Calculated properties

At the PBE level, TaNbV2O10 (#6) (+1% (100) biaxial strain, out-of-plane dimension fixed) shows a harmonic average of the effective mass of holes over crystal directions of 3.908 m0, an energy relative to the unstrained structure of 0.493 meV/atom and an average of the two in-plane principal stresses (tension taken as positive) of 0.882 GPa.
At the PET-OMat-S+D3(BJ) (machine-learned potential) level, Hf2ZrTiO8 (#21) (under biaxial strain of +3% in the (001) plane) shows an energy relative to the unstrained structure of 13.62 meV/atom and an average of the two in-plane principal stresses (tension taken as positive) of 5.375 GPa.
At the PBEsol level, V4C3N (#221) shows a bulk modulus K of 333 GPa.
According to SCAN, NiAl7 (P-6m2) (+2.25% biaxial strain in the (0001) plane, other dimensions held) has an electronic DOS in a window of about ±0.2 eV centered on the Fermi energy of 0.388 states/eV per atom.
According to PBE, TaNb2C3 (P-6m2) has a ΔEf of -0.21 eV per atom.
At the GW (G0W0@PBE) level, 2H-gallium phosphide (under biaxial strain of +0.75% in the (0001) plane) shows a calculated min. direct gap of 1.993 eV. Experimentally, GaP (P63mc) has a band gap of 2.19 eV (nanostructure, film, 10 K, photoluminescence excitation).
According to PBEsol, L10 PtPd (#123) (under biaxial strain of -1% in the (001) plane) has an electronic DOS in a window of about ±0.2 eV centered on the Fermi energy of 1.823 states/eV per atom, an energy relative to the unstrained structure of 2.337 meV/atom and an average of the two in-plane principal stresses (tension taken as positive) of -2.348 GPa.
According to LDA, ordered Sn0.25Si0.75C (#215) (uniaxial [111] strain of -1.6%) has a harmonic average of the effective mass of holes over crystal directions of 0.641 m0, an energy relative to the unstrained structure of 4.090 meV/atom and a uniaxial stress (+ tensile, − compressive) of -7.302 GPa.
According to PET-OMat-S (machine-learned potential), PdCu7In4 (#164) has a ΔEf of -0.02 eV per atom.
According to LDA+U, In2NiF4 (#139) (remark: not the ground state) has a magnetization M of 0.29 μB/atom.
According to PET-OMAD-S (machine-learned potential), ScInGaN3 (#156) (under biaxial strain of -0.8% in the (10-10) plane) has a V/N of 10.9 A^3/atom.
According to PBE, Ti6CN5 (#164) has an electronic DOS in a window of about ±0.4 eV centered on the Fermi energy of 0.390 states/eV per atom.
According to PBE, Sc2InGaB2N6 (#5) (remark: doubtful: it includes the strain energy of another functional's geometry) has a ΔEf of -0.61 eV per atom.
According to PBE, BaBSiH (#156) has a ΔEf of -0.13 eV per atom.
At the SevenNet-0 (machine-learned potential) level, TlGaBi2 (P4/mmm) (remark: without LO-TO splitting) shows a highest-frequency Γ mode without LO–TO splitting of 57 cm^-1.
At the PBE level, zinc silicon nitride (ZnSiN2) (#156) (under biaxial strain of +2% in the (11-20) plane) (remark: without LO-TO splitting) shows a highest-frequency Γ mode without LO–TO splitting of 957 cm^-1.
According to PBEsol, ReSnS2Te2 (#44) has a V/N of 27.3 A^3/atom.
According to PBE+D3(BJ), TaNbS3Se (#156) (under biaxial strain of -0.8% in the (0001) plane) has a cell length a of 3.305 Å, a unit-cell edge length c of 12.13 Å, a theoretical density of 6.495 g/cm³, an average nearest-neighbor distance of 2.481 Å, a shortest bond length from Ta to its first coordination sphere of 2.450 Å and a longest Ta–neighbour distance in the first coordination sphere of 2.591 Å.
According to HSE06@PBE, indium fluoride (InF3) (#221) has a calculated bandgap of 5.98 eV. Experimentally, InF3 (R-3c) has a band gap of 8.2 eV.
At the LDA level, HfSSe (#156) (shear strain of +4.5% between the [1-100] and [0001] directions) shows an energy relative to the unstrained structure of 2.078 meV/atom and a shearing stress (τ) of 0.699 GPa.
According to PBEsol, ordered Ga0.5Al0.5P (#115) has a static dielectric constant of 11.6.
According to LDA, ordered Si0.5Ge0.5 (#194) has a V/N of 17.2 A^3/atom.
At the GFN1-xTB (tight binding) level, BAl3As4 (#215) shows a V/N of 19.3 A^3/atom.
At the r2SCAN level, Cr3MnP4O16 (#6) shows a maximum site-projected spin moment of 3.790 μ_B.
According to LDA, Na2AgBi3S6 (C2/m) (+0.5% biaxial strain in the (001) plane) has an electron effective mass of 0.21 m0.
At the PBEsol level, CuAuSn8 (C222) shows a bulk modulus K of 62 GPa.
According to MACE-MPA-0 (machine-learned potential), ordered Mg0.5Hg0.5Se (#123) (under an applied pressure of 1.5 GPa) has a V/N of 22.6 A^3/atom.
At the LAK level, YbZnS2 (#166) (under an applied pressure of 8 GPa) (remark: 4f levels left out) shows a harmonic average of the effective mass of holes over crystal directions of 0.704 m0.
At the PBE level, pyrite-type rhodium ditelluride shows a V/N of 23.2 A^3/atom. As measured, it has a volume of 22.27 Å³/atom (diffraction).
At the r2SCAN level, ordered Sn0.5Ge0.5 (#44) (under biaxial strain of +1% in the (010) plane) shows an energy relative to the unstrained structure of 1.771 meV/atom and an average of the two in-plane principal stresses (tension taken as positive) of 0.972 GPa.
According to PBEsol, CuAuClI (#25) has a cell length a of 4.151 Å, a cell length b of 4.166 Å, a unit-cell edge length c of 5.867 Å, a theoretical density of 6.922 g/cm³ and an average nearest-neighbor distance of 2.464 Å.
According to MACE-MPA-0 (machine-learned potential), Ag2Ni3Sn2 (#8) has a bulk modulus K of 83 GPa.